| crystal | symmetry | case | expt. | theory | computed band gap [eV] |
|---|---|---|---|---|---|
| Mg2SnGeO6 | R3 | - | - | HSE06@PBE | 4.89 |
| LiHg5O3F5 | R3m | - | - | LDA | 0.00 |
| CoPdNi2Si8 | Cm | under 6 GPa | - | PBEsol | 0.00 |
| GeC3O8 | C2 | (001) biaxial strain, ε = +3% | - | HSE06@PBE | 6.48 |
| MgZnSn4O10 | Amm2 | - | - | HSE06@PBE | 3.14 |
| TiO2 | Fm-3m | cell parameters taken from HfO2 | unstrained TiO2 (phase not stated): band gap 2.9 eV | HSE06 | 2.38 |
| β-GeTe | - | - | GeTe (R3m): optical gap 0.8 eV (crystalline, approximate absorption edge, probably Burstein-shifted above the true gap) | HSE06@PBE | 0.35 |
| alpha-CsPbI3 | Pm-3m | under 2 GPa | - | PBE+D3(BJ) | 0.70 |
| rhombohedral Sb | R-3m | (10-10) biaxial strain, ε = -0.75% | unstrained Sb (amorphous): band gap 0.1 eV | PBE | 0.00 |
| ordered Hf0.5Zr0.5S2 | - | isolated sheet, +2% in-plane biaxial strain | - | LAK | 1.91 |
| AgYOS | Pmm2 | - | - | WC | 0.59 |
| ordered HgSe0.75S0.25 | P-43m | - | - | HSE06 | 0.00 |
| Sc2MnAlO6 | P4/mmm | under 8 GPa | - | PBEsol | 0.00 |
| ordered Si0.5Ge0.5 | Pmma | ε_biax = -3% in the (100) plane, all other strains zero | Si0.5Ge0.5 (alloy, amorphous): optical gap 1.43 eV (film, hydrogenated a-Si,Ge:H, about 50 at.% Ge, magnetron sputtered, Tauc plot) | PBE | 0.18 |
| ScPb2NbO6 | Amm2 | - | ScPb2NbO6 (alloy, Pm-3m): band gap 3.2 eV (optical absorption edge) | PBE | 2.87 |
| TiTaRu2 | P4/mmm | cell parameters taken from TiWRu2 | - | AM05 | 0.00 |